DFT results

Compound & Symmetry & Method & Result & observed \\
\hline
S₈Y₆Zr & Fm3̄m & r²SCAN & shortest Zr–S distance 2.69 angstrom; shortest Y–S distance 2.74 angstrom & - \\
Hf₄NiSi & I422 & r²SCAN & ρ × λ (worst axis) 17.5 ×10⁻¹⁶ Ω m² & - \\
Ge₂Pd₇Sb & I4/mmm & r²SCAN & Pd 4d electron count per atom (filled states) 9.3; Pd 4d-band center vs. E_F (occupied states) -3.34 eV; Ge 4s electron count per atom (filled states) 1.4; Ge 4s-band center vs. E_F (occupied states) -9.64 eV; Ge 4p electron count per atom (filled states) 2.7; Ge 4p-band center vs. E_F (occupied states) -4.35 eV & - \\
KBe2F5 & C2 & r²SCAN & E above hull 0.0 meV/atom; E_coh 5.04 eV atom⁻¹; ρ_calc 2.44 g cm⁻³ & - \\
Ag₂F₈GeNa & P2/m & r2SCAN+rVV10 & density-of-states mass of conduction electrons 25 m_e; CB effective density of states at 300 K 3.2e+21 cm⁻³; E(next same-spin CB) − E(lowest CB) 2.29 eV; m*_DOS,h 26 m_e; effective density of states in the valence band at 300 K 3.4e+21 cm⁻³; energy separation to the next valence band of the same spin 0.25 eV & - \\
TiTaRh & C2/m & r²SCAN & partial DOS of Ti 3d states at E_F per eV and Ti atom 0.61; partial DOS of Ta 5d states at E_F per eV and Ta atom 0.54; partial DOS of Rh 4d states at E_F per eV and Rh atom 0.60 & - \\
CuS₃V & Pnma & r²SCAN & calculated band gap E_g 0.15 eV & - \\
MgNiRh & Imma & r²SCAN & C_abs/V of a small sphere in water (400–700 nm) 17 μm²/μm³; C_abs/V of a small sphere in water (700–1350 nm) 3.4 μm²/μm³ & - \\
In₃RuSn₂Y₃ & P6̄2m & r²SCAN & average Bader volume of Y 17.4 Å3; average Bader volume of Ru 24.6 Å3; average Bader volume of In 23.9 Å3; average Bader volume of Sn 35.0 Å3 & - \\
Pb3CdSe4 & R-3m & r2SCAN+rVV10 & average volume per atom 27.2 Å³ per atom & - \\
GaHf & Cmcm & r²SCAN & average net Bader charge per Hf atom 1.37 e; average net Bader charge per Ga atom -1.37 e & - \\
Ce₂K₃S₆Th & C2/m & r2SCAN+rVV10 & maximum integrated spin magnetization within an atomic sphere 1.10 μ_B & - \\
C₁₂H₁₉Cl₃O₂ & P2₁ & r2SCAN+rVV10 & bulk/shear modulus ratio 1.68; v_l 3.42 km/s; transverse sound velocity 1.97 km/s; v_m 2.19 km/s; Debye temperature 308 K; minimum lattice thermal conductivity 0.91 W/m·K & - \\
AtBr₂Tl & R3̄m & HSE & calculated band gap E_g 2.18 eV & - \\
Si₄TaZr₅ & P4/m & r²SCAN & average Bader volume of Zr 15.6 Å3; average Bader volume of Ta 20.3 Å3; average Bader volume of Si 20.9 Å3 & - \\
CsRbIn2Br8 & I-4 & r2SCAN+rVV10 & Cs 5p electron count per atom (filled states) 6.0; normalized first moment of the occupied Cs 5p projected density of states about the VBM -6.21 eV; Rb 4p electron count per atom (filled states) 6.0; normalized first moment of the occupied Rb 4p projected density of states about the VBM -8.97 eV; In 5s electron count per atom (filled states) 0.9; normalized first moment of the occupied In 5s projected density of states about the VBM -5.52 eV & - \\
Te₈V₉ & P1 & r²SCAN & effective mass m_n* for electrons 12° away from [101̄] 6.5 m_e; effective mass m_n* for electrons 5° away from [110] 18 m_e; effective mass m_n* for electrons 16° away from [11̄1] 33 m_e & - \\
Ba₃FeO₉Ru₂ & P6₃mc & HSE & max. abs. magnetic moment per Fe atom (within atomic spheres) 3.91 μ_B; max. abs. magnetic moment per Ru atom (within atomic spheres) 1.47 μ_B; max. abs. magnetic moment per O atom (within atomic spheres) 0.23 μ_B & - \\
CaIn2F8 & C2/m & r²SCAN & energy separation between the two highest valence bands 0.02 eV & - \\
AgBi & P2₁/m & r2SCAN+rVV10 & imaginary part of the interband dielectric function at 0.5 eV 44; imaginary part of the interband dielectric function at 0.75 eV 38; imaginary part of the interband dielectric function at 1 eV 32; imaginary part of the interband dielectric function at 1.25 eV 26; imaginary part of the interband dielectric function at 1.5 eV 23; imaginary part of the interband dielectric function at 2 eV 19 & - \\
GeN₂Ti₃ & P6₃/mmc & r²SCAN & electronic density of states at the Fermi level N(E_F) 0.42 per eV per atom & - \\
BaCa₂Pd₂ & C2/m & r²SCAN & Drude plasma energy ħΩ_p 2.93 eV; RMS Fermi velocity 4.57 ×10⁵ m/s; product of resistivity and mean free path 28.2 ×10⁻¹⁶ Ω m²; lowest plasma frequency ω_p 2.81 eV; ω_p,max 3.11 eV; ρλ product along the best axis 25.0 ×10⁻¹⁶ Ω m² & - \\
FeO₈V₃ & Cm & r2SCAN+U & E above hull 25 meV/atom; ρ_calc 4.04 g cm⁻³ & - \\
FeRuSi₂Y₂ & P4̄m2 & r²SCAN & shortest Fe–Si distance 2.44 angstrom; shortest Ru–Si distance 2.44 angstrom; shortest Y–Si distance 2.95 angstrom & - \\
Y5Pt2Ge5 & C2/m & r²SCAN & wavelength at the reflectance minimum 490 nm; reflectance at the local minimum of the reflection spectrum 42 % & - \\
K2PbNpCl8 & P2/m & r2SCAN+U & average net Bader charge per K atom 0.87 e; average net Bader charge per Pb atom 1.37 e; average net Bader charge per Np atom 2.37 e; average net Bader charge per Cl atom -0.69 e & - \\
Br₄F₂NbTl₂ & I4/mmm & r2SCAN+rVV10 & m_h* (ab plane) 2.3 m_e; m_h* (∥ c) 1.5 m_e & - \\
FeGe₃Mn₄ & P3̄1m & r²SCAN & magnetization M 1.88 μB per atom & Mn0.8Fe0.2Ge0.6 (alloy, P63/mcm): saturation moment per atom = 1.312 μB (Sucksmith balance) \\
CuLa₂Ni₄Sb₃ & P4̄m2 & r²SCAN & Drude plasma energy ħΩ_p 3.16 eV; RMS Fermi velocity 4.06 ×10⁵ m/s; product of resistivity and mean free path 21.5 ×10⁻¹⁶ Ω m²; lowest plasma frequency ω_p 1.86 eV; ω_p,max 3.64 eV; ρλ product along the best axis 16.4 ×10⁻¹⁶ Ω m² & - \\
Co₃Sb₄U₃ & I4̄3d & r²SCAN & net magnetization 0.17 T; spin polarization at the Fermi level 100 % & - \\
MgRuY & P2₁/c & r²SCAN & lightness in the CIE L*a*b* color space 80; CIELAB a* 1; CIELAB b* 0.00; CIELAB chroma 1 & - \\
Al₄Ba₃Pt₄ & Cmcm & r²SCAN & 11 component of the elastic stiffness tensor in Voigt notation 94.1 GPa; 12 component of the elastic stiffness tensor in Voigt notation 49.2 GPa; 13 component of the elastic stiffness tensor in Voigt notation 58.2 GPa; 22 component of the elastic stiffness tensor in Voigt notation 108 GPa; 23 component of the elastic stiffness tensor in Voigt notation 42.1 GPa; 33 component of the elastic stiffness tensor in Voigt notation 85.1 GPa & - \\